Task: estimate the PET-OMAD-S (machine-learned potential) result for NbN in Fm-3m, #225 (at 9 GPa).
Answer: volume 10.2 Å³ per atom
Experiment gives NbN (Fm-3m) at ambient pressure a volume of 10.47 Å³/atom (diffraction).

Q: What does DFT-LDA give for GaN in P63/mmc?
A: The volume is 14.8 Å³ per atom.
When GaN (P63mc) is measured, the volume is 11.52 Å³/atom (diffraction).

Task: estimate the SevenNet-0 (machine-learned potential) result for GaSb in Fm-3m, #225.
Answer: volume 24.3 Å³ per atom

Task: estimate the AM05 result for WO3 in P4/nmm.
Answer: volume 14.0 Å³ per atom
In experiments on it, the volume is 13.83 Å³/atom (diffraction).

Q: What does r²SCAN give for PbSi5C2Ge4 in Cm, #8?
A: The volume is 18.6 Å³ per atom.

Q: What does GGA-PBEsol give for ordered Ge0.125Si0.875 in P-43m, #215 (-0.75% biaxial strain in the (001) plane)?
A: The volume is 20.1 Å³ per atom.

Task: estimate the r²SCAN result for ordered W0.5Mo0.5Al5 in P312, #149 (at 12 GPa).
Answer: volume 14.0 Å³ per atom

Task: estimate the GGA-PBEsol result for Ni2Si in Pnma (+3% uniaxial strain along [100]).
Answer: volume 10.7 Å³ per atom
When unstrained Ni2Si (Pnma) is measured, the volume is 10.87 Å³/atom (diffraction).

Task: estimate the MACE-MPA-0 (machine-learned potential) result for Ti2WSi2Ge4 in C2 (+2.4% uniaxial strain along [010]).
Answer: volume 15.3 Å³ per atom

Q: What does PBEsol+D3(BJ) give for CuAu-ordered In0.5Ga0.5Sb?
A: The volume is 30.3 Å³ per atom.

Q: What does GGA-PBEsol give for HgZn5Te6 in Cm, #8?
A: The volume is 28.9 Å³ per atom.

Q: What does r2SCAN+D4 give for ordered Ga1.5Al0.5O3 in R3, #146 (+0.8% biaxial strain in the (0001) plane)?
A: The volume is 9.4 Å³ per atom.